Benchmark for Ba5Al5Sn (P-6m2)

Lattice constant a. Calculations give 6.064 Å with r2SCAN. Measurements give 6.051 Å (diffraction).

Lattice constant c. Calculations give 11.25 Å with r2SCAN. In the lab it is 11.09 Å (diffraction).